Calculated properties

Ru3Rh3Pt (P63/m)
functional: r2SCAN meta-GGA
average Bader charge of Ru: 0.23 e
average Bader charge of Rh: -0.07 e
average Bader charge of Pt: -0.47 e

CuIrLa₂ (P4/mmm)
functional: r2SCAN meta-GGA
density of states at the Fermi energy: 0.70 per eV per atom

Ni₁₄MnAs (P4/mmm)
functional: r2SCAN meta-GGA
local magnetic moment on Mn: 3.55 μ_B
local magnetic moment on As: 0.04 μ_B

Ti3VC2Sb2 (P3m1), 121Sb Mössbauer spectrum
functional: r2SCAN meta-GGA
⟨δ⟩ relative to InSb: 0.02 mm/s

SrLa5Sn3 (P63/mcm)
functional: r2SCAN meta-GGA
modulus of rigidity (G): 24.8 GPa
Young's modulus of elasticity: 63.0 GPa
Poisson ratio: 0.27
mass density: 6.38 g cm⁻³
bulk modulus of elasticity: 45.3 GPa
Ranganathan–Ostoja-Starzewski anisotropy index: 0.31

PtPdMo (Imm2)
functional: r2SCAN meta-GGA
stiffness matrix element C11: 452 GPa
stiffness matrix element C12: 221 GPa
stiffness matrix element C13: 124 GPa
stiffness matrix element C22: 390 GPa
stiffness matrix element C23: 207 GPa
stiffness matrix element C33: 468 GPa

Rh₃Sr₂O₈ (C2/m)
functional: r2SCAN meta-GGA
energy above the convex hull: 0.0 meV atom⁻¹
cohesive energy per atom: 4.93 eV atom⁻¹
mass density: 5.72 g cm⁻³

Bi₂SbS₄Br (C2/m)
functional: r²SCAN+rVV10
density of states effective mass for electrons: 0.18 mₑ
effective density of states in the conduction band at 300 K: 1.9e+18 cm⁻³
ΔE to next CB: 0.84 eV
hole effective mass mh*: 0.32 mₑ
m*_DOS,h: 0.52 mₑ
VB effective density of states at 300 K: 9.5e+18 cm⁻³

Li₂RbAsI₆ (R3̄)
functional: r²SCAN+rVV10 shifted to the HSE06 gap
static refractive index n(0): 2.22
high-frequency dielectric constant ε∞: 4.93
index of refraction at 589 nm: 2.42
birefringence in the long-wavelength limit: 0.079
birefringence at 589 nm: 0.126
Abbe's number: 7.1

ReAg₃Cl₂F₆ (C2/m)
functional: r2SCAN meta-GGA
formation energy: -1.60 eV atom⁻¹

In₂Ca₅Sb₆ (Pbam)
functional: r²SCAN+rVV10
bulk elastic modulus: 41 GPa
experiment: bulk modulus 38.2 GPa (speed of sound)

Ga₂LiSbO₆ (C2/c)
functional: r2SCAN meta-GGA
volume per atom: 11.1 Å3/atom

TiHfCSb (P6₃mc)
functional: r2SCAN meta-GGA
occupied Sb 5s band center relative to the Fermi level: -10.03 eV
electron occupation of the 5p subshell per antimony atom: 3.5
occupied Sb 5p band center relative to the Fermi level: -3.70 eV

Fe₂Y₃Ge₃ (Cmcm)
functional: r2SCAN meta-GGA
electron occupation of the 4d subshell per yttrium atom: 2.1
occupied Y 4d band center relative to the Fermi level: -2.20 eV
electron occupation of the 3d subshell per iron atom: 6.7
occupied Fe 3d band center relative to the Fermi level: -2.63 eV
electron occupation of the 4s subshell per germanium atom: 1.4
occupied Ge 4s band center relative to the Fermi level: -8.92 eV

B-Nb₂O₅ (C2/c)
functional: r2SCAN meta-GGA
modulus of rigidity (G): 63.5 GPa
Young's modulus of elasticity: 162 GPa
Poisson ratio: 0.28
mass density: 5.22 g cm⁻³
bulk modulus of elasticity: 110 GPa
Ranganathan–Ostoja-Starzewski anisotropy index: 0.79
experiment: density 5.29 g/cm³ (B, X-ray); Nb2O5 (P2/m): shear modulus 58.5 GPa (polycrystal, 295 K, sonic resonance), Poisson's ratio 0.32 (polycrystal, 295 K, sonic resonance); Nb2O5 (phase not stated): Young's modulus 150 GPa (ceramic, 293 K, hot pressed, approximate)

PuBr₃·6H₂O (P2/c)
functional: r²SCAN+rVV10
size of the spin moment per plutonium atom with spin-orbit interaction included: 4.34 μ_B
net spin moment with SOC: 4.85 μB per formula unit

SnInSrBa (Amm2)
functional: r2SCAN meta-GGA
ρλ along the worst axis: 386 ×10⁻¹⁶ Ω m²

La₂SiO₄CN₂ (P2₁/c)
functional: r2SCAN meta-GGA
⟨V_Bader⟩(La): 18.2 Å3
⟨V_Bader⟩(Si): 2.8 Å3
⟨V_Bader⟩(C): 5.8 Å3
⟨V_Bader⟩(O): 14.5 Å3
⟨V_Bader⟩(N): 15.7 Å3

Ni₂SbTe₃ (C2/m)
functional: r2SCAN meta-GGA
electron occupation of the 3d subshell per nickel atom: 8.8
occupied Ni 3d band center relative to the Fermi level: -2.52 eV
electron occupation of the 5s subshell per antimony atom: 1.9
occupied Sb 5s band center relative to the Fermi level: -9.22 eV
electron occupation of the 5p subshell per antimony atom: 3.3
occupied Sb 5p band center relative to the Fermi level: -3.09 eV

CoPa2ZrS5 (Cmc21)
functional: r2SCAN meta-GGA
shortest Co–S bond length: 2.15 Å
shortest Zr–S bond length: 2.53 Å
shortest Pa–S bond length: 2.71 Å

CrWAsO (P4/nmm)
functional: r2SCAN meta-GGA
formation energy: -0.85 eV atom⁻¹

NpBaK₂F₈ (I4̄m2)
functional: r²SCAN+U
average Bader charge of K: 0.90 e
average Bader charge of Ba: 1.73 e
average Bader charge of Np: 2.84 e
average Bader charge of F: -0.80 e

Al₅ZnNi₆ (Cmmm)
functional: r2SCAN meta-GGA
wavelength of the dip in R(λ): 490 nm
reflectance at the local minimum of the reflection spectrum: 35 %

Nb₂MnCa₂O₈ (C2/c)
functional: r²SCAN+U
stiffness matrix element C44: 54.3 GPa
stiffness matrix element C55: 45.7 GPa
stiffness matrix element C66: 32.8 GPa
stiffness matrix element C15: 16.8 GPa
stiffness matrix element C25: -3.6 GPa
stiffness matrix element C35: 15.8 GPa